First-principles data

r2SCAN meta-GGA run on Cu₃Mg₂AsO₆ [No. 167] finished: formation energy = -1.65 eV atom⁻¹
r2SCAN+rVV10 run on Hg5Ga2Te8 [I-4m2] finished: formation energy = -0.24 eV atom⁻¹
r2SCAN meta-GGA run on La₄Au₂O₉ (lanthanum gold oxide) [No. 60] finished: formation energy = -2.63 eV atom⁻¹
r2SCAN meta-GGA run on Nd3Mg4Ge [I4/mcm] finished: formation energy = -0.20 eV atom⁻¹
r2SCAN meta-GGA run on Ba3Y4O9 [R3] finished: formation energy = -3.47 eV atom⁻¹
r2SCAN meta-GGA run on Sc-Mg-Zn compound Sc₅MgZn₆ [No. 71] finished: formation energy = -0.37 eV atom⁻¹
r2SCAN+rVV10 run on Bi₃Se₄ (bismuth selenide) [No. 166] finished: formation energy = -0.34 eV atom⁻¹; vs measured: formation enthalpy -204.5 kJ/mol (powder, 298 K, EMF of concentration cells)
vdW-DF-cx run on Hf-Cu-Al compound Hf₂CuAl₃ [No. 166] finished: formation energy = -0.44 eV atom⁻¹
r2SCAN meta-GGA run on Zr₃TaC₂N₂ [No. 166] finished: formation energy = -1.43 eV atom⁻¹
r2SCAN+rVV10 run on Na₂MnS₂ (sodium manganese sulfide) [No. 72] finished: formation energy = -1.26 eV atom⁻¹
r2SCAN+rVV10 run on Zn2In2S5 [P63mc] finished: formation energy = -0.78 eV atom⁻¹
DFT (PBEsol) run on glaserite-type K₃ScV₂O₈ finished: formation energy = -2.61 eV atom⁻¹
r2SCAN+rVV10 run on Ba₂VN₃ (barium vanadium nitride) [No. 64] finished: formation energy = -1.36 eV atom⁻¹
r2SCAN meta-GGA run on Rb₂MnCl₆ (rubidium manganese chloride) [No. 225] finished: formation energy = -1.75 eV atom⁻¹
r2SCAN meta-GGA run on KBaGa [P-3m1] finished: formation energy = -0.31 eV atom⁻¹
r2SCAN meta-GGA run on Ta-W-Mo compound TaWMo [No. 42] finished: formation energy = -0.08 eV atom⁻¹
r2SCAN+U run on Ag₂CuCoO₄ (silver copper cobalt oxide) [No. 10] finished: formation energy = -0.71 eV atom⁻¹
r2SCANh run on KLaO₂ (potassium lanthanum oxide) [No. 166] finished: formation energy = -2.87 eV atom⁻¹
r2SCAN+rVV10 run on HgAu₂SnS₄ (mercury gold tin sulfide) [No. 121] finished: formation energy = -0.11 eV atom⁻¹
HSEsol run on CuAu-ordered InAlAs₂ finished: formation energy = -0.46 eV atom⁻¹
HSE06 hybrid DFT run on Ba₂TiOF₆ [No. 9] finished: formation energy = -3.84 eV atom⁻¹
r2SCAN meta-GGA run on SrNi₅P₂ (strontium nickel phosphide) [No. 12] finished: formation energy = -0.55 eV atom⁻¹
r2SCAN+U run on K₂Cu(CO₃)₂ [No. 43] finished: formation energy = -1.70 eV atom⁻¹
r2SCAN+U run on cordylite-(Ce) NaBaCe₂(CO₃)₄F finished: formation energy = -2.61 eV atom⁻¹
vdW-DF-cx run on BaSe₃ (barium selenide) [No. 113] finished: formation energy = -1.13 eV atom⁻¹
r2SCAN meta-GGA run on Ag₂BeGeS₄ [No. 82] finished: formation energy = -0.53 eV atom⁻¹
r2SCAN meta-GGA run on La₅AsTe₄ [No. 139] finished: formation energy = -1.84 eV atom⁻¹
r2SCAN+rVV10 run on Ca-In compound CaIn [No. 139] finished: formation energy = -0.59 eV atom⁻¹
r2SCAN meta-GGA run on BaYZn2Ge2 [P63/mmc] finished: formation energy = -0.66 eV atom⁻¹
r2SCAN+U run on IrVO₅ (iridium vanadium oxide) [No. 62] finished: formation energy = -1.54 eV atom⁻¹
OFR2 run on B2 CoGa finished: formation energy = -0.26 eV atom⁻¹; vs measured: formation enthalpy -0.37 eV/atom (B2)
vdW-DF-cx run on Y₂N (yttrium nitride) [No. 166] finished: formation energy = -1.23 eV atom⁻¹